rhombohedral Ti3HfCP3 (R3m) was studied in PET-MAD-S 1.6 (machine-learned potential) (remark: without LO-TO splitting), where its top zone-centre optical mode equals 496 cm⁻¹.
Within LDA, tetragonal Pb2SSe (P4/nmm) (+1.5% shear deformation between [100] and [001]) (remark: without LO-TO splitting) is found to have a top zone-centre optical mode of 184 cm⁻¹.
A15 Cr3Ir was studied in PBE (remark: doubtful; without LO-TO splitting), where its top zone-centre optical mode equals 250 cm⁻¹.
Within PET-OMat-S (machine-learned potential), tetragonal Cr3P (I-42m) (remark: without LO-TO splitting) is found to have a top zone-centre optical mode of 481 cm⁻¹.
Within EAM (force field), monoclinic PtAgCu2 (P2) (remark: without LO-TO splitting) is found to have a top zone-centre optical mode of 248 cm⁻¹.
Within PBEsol, cubic Zn4WO7 (F-43m) (remark: without LO-TO splitting) is found to have a top zone-centre optical mode of 801 cm⁻¹.
When Sr2TiO4 (I4/mmm) is measured, the highest zone-centre phonon is 578 cm⁻¹ (powder, Raman). Within optB88-vdW, K2NiF4-type strontium orthotitanate (remark: without LO-TO splitting) is found to have a top zone-centre optical mode of 549 cm⁻¹.
Cd4S2SeTe (C2/m) was studied in MACE-MPA-0 (machine-learned potential) (remark: without LO-TO splitting), where its top zone-centre optical mode equals 208 cm⁻¹.
Within SevenNet-l3i5 (machine-learned potential), trigonal LaYCo2O6 (P-3m1) (remark: not the ground state; without LO-TO splitting) is found to have a top zone-centre optical mode of 802 cm⁻¹.
When MgO (Fm-3m) is measured, the highest zone-centre phonon is 401 cm⁻¹ (rocksalt, powder, IR absorption). magnesium oxide (MgO) was studied in PBE (remark: without LO-TO splitting), where its top zone-centre optical mode equals 365 cm⁻¹.
When unstrained Li2S (Fm-3m) is measured, the highest zone-centre phonon is 373 cm⁻¹ (powder, Raman spectroscopy). Within AM05, cubic lithium sulfide (biaxially strained by +2% in the (001) plane, cell otherwise fixed) (remark: without LO-TO splitting) is found to have a top zone-centre optical mode of 370 cm⁻¹.
CdMnO2 (P3m1) was studied in PET-OMat-S (machine-learned potential) (remark: without LO-TO splitting), where its top zone-centre optical mode equals 479 cm⁻¹.